Formula	Space group	System	Theory	Theoretical direct band gap [eV]	observed
Hg3Tl2Se4	C2/c	r2SCAN+rVV10 optimized structure	G₀W₀@PBE	1.80	optical gap = 1.57 eV (at an unstated temperature)
cobalt phosphorus trisulfide	C2/m	-	LAK	1.19	-
AuCl3	P21/c	-	HSE06, corrected for spin-orbit coupling	2.86	-
CuNb3O8	P21/c	-	r²SCAN+rVV10	0.93	smallest direct gap = 1.45 eV (powder, optical absorption edge)
Aurivillius-phase strontium bismuth niobate	Cmc2_1	using the r²SCAN-relaxed structure	CAM-B3LYP	6.61	band gap = 3.43 eV (orthorhombic)
Pb7O7BBr3	C2/c	-	LAK	2.46	-
LiGaS2	Pna21	-	B3LYP	4.30	band gap = 4.15 eV (orthorhombic Pna21, single crystal, optical absorption)
orthorhombic calcium zirconium oxide	Pnma	-	HSE	5.68	-
inverse spinel NFO	Imma	structure optimized with r2SCAN+U	G₀W₀@r²SCAN+U	2.86	-
defect chalcopyrite cadmium indium telluride	-	r2SCAN+rVV10 optimized structure	LAK	1.57	smallest direct gap = 1.25 eV (293 K, unpolarized, optical absorption)
Ba3GeS5	Pnma	-	B3LYP	3.56	band gap = 3.0 eV (orthorhombic, single crystal)
sodium metasilicate	Cmc2_1	-	PBE0	6.75	-